Computed values

At the RPBE level, the (11-20) hexagonal Ru₂ZnSn surface (P6₃/mmc) shows an E_ads(H) from RPBE of -0.50 eV, a RPBE adsorption energy of OH of -0.10 eV and a RPBE adsorption energy of H relative to that of OH of -0.40 eV.
At the DD-r2SCANH with spin-orbit coupling level, orthorhombic InAl₂Sb₃ (Cmc2₁) shows a computed band gap of 1.22 eV.
At the r2SCAN+U level, triclinic Ba₆Mn₅V₂O₃(PO₄)(P₂O₇)₅ (P1) shows a modulus of elasticity in shear of 23 GPa and a modulus of elasticity of 61 GPa.
According to G0W0@r2SCAN, InAl3Sb4 (Pmn21) (start: r²SCAN) has a minimum direct band gap Eg (G0W0 on r2SCAN) of 1.62 eV and a G₀W₀/r²SCAN gap difference Eg(direct) − Eg(fundamental) of 0.00 eV.
At the DFT-r2SCAN level, a (001) slab of barite (barium sulfate) shows a valence band maximum below the vacuum level of 6.94 eV.
At the DD-r2SCANH with spin-orbit coupling level, rhombohedral Ba₂ZrNbO₆ (R3) shows an offset of the lowest direct gap above the band gap computed with DD-r²SCANH of 0.38 eV.
According to DFT-HSE06, orthorhombic BiRhO₃ (Pnma) has a ΔHf of -1.00 eV atom⁻¹.
At the r2SCANh level, RuN (F-43m) (no spin) shows a V/N of 11.5 Å³ per atom.
According to DFT-HSE06, tetragonal potassium metagallate (KGaO₂) (I-42d) has a ΔHf of -1.91 eV atom⁻¹.
At the r2SCAN+rVV10 level, Bi2Ti5O13 (P-1) shows a V/N of 12.0 Å³ per atom.
At the DFT-r2SCAN level, Nd2Zr2O7 (Fd-3m) shows a modulus of elasticity in shear of 94 GPa and a modulus of elasticity of 240 GPa. In the lab, Nd2Zr2O7 (Fd-3m) shows a shear modulus of 86 GPa (powder) and a Young's modulus of 219 GPa (powder).
According to r2SCAN+U, SrNi4O8 (R-3m) has a Wulff-shape surface energy Σγ_hkl A_hkl/ΣA_hkl of 0.94 J/m^2, a flatness of the crystal's equilibrium form of 1.29, a Wulff shape elongation of 1 and an energy of formation for a particle 5 nanometres in size of -1.157 eV atom⁻¹.
At the r2SCAN+rVV10 level, monoclinic Y₈Bi₅Ge₃Te₂₄ (Cm) shows a net spin moment of 0.00 Bohr magnetons per atom.
At the DFT-PBEsol level, a neutral vacant O site (Va_O) in rhombohedral Pb₃HgRu₄O₁₄ (R-3m) shows a vacancy-induced change in total magnetic moment of 0.00 μB.
According to DFT-r2SCAN, the (0001) surface of Zr3Ta2Ga3C (P63/mcm) has a surface formation energy of 2.34 J/m^2.
At the DFT-r2SCAN level, the (10-10) hexagonal Ti₃W₁₀C₁₃ surface (P-6) shows a surface formation energy of 2.89 J/m^2.
According to DFT-PBEsol, the (111) surface of PtAlSi (F-43m) has a surface formation energy of 1.30 J/m^2.
According to r2SCAN+rVV10, the (1-10) triclinic V₂Mo₂O₁₁ surface (P1) has an ionization potential (semilocal DFT) of 8.16 eV and a semi-local DFT electron affinity (EA) of 6.62 eV.
At the DFT-r2SCAN level, cubic ScZrFe₄ (F-43m) shows a bulk modulus K of 131 GPa.
According to DFT-r2SCAN, the (10-1) monoclinic Ca₉Sc₂O₁₂ surface (C2/m) has a surface formation energy of 0.84 J/m^2.
According to DFT-r2SCAN, Y4Hf5N10 (Cm) has a ΔHf of -1.93 eV atom⁻¹.
At the DFT-r2SCAN level, the (001) tetragonal Li₁₆Ca₈Si₇O₂₈(O₂)₂ surface (I-42m) shows a surface formation energy of 0.92 J/m^2.
At the r2SCAN+U+rVV10 level, Li2Ni4O5 (P-3m1) (remark: the magnetic order is undecided) shows a maximum atomic magnetic moment μ_max of 1.68 μB and an E(lowest non-FM order) − E(FM) of -81 meV per magnetic atom.
At the r2SCAN+U level, triclinic Cr₇IrTa₈O₃₂ (P1) (remark: the magnetic order is undecided) shows a net spin moment of 0.06 Bohr magnetons per atom.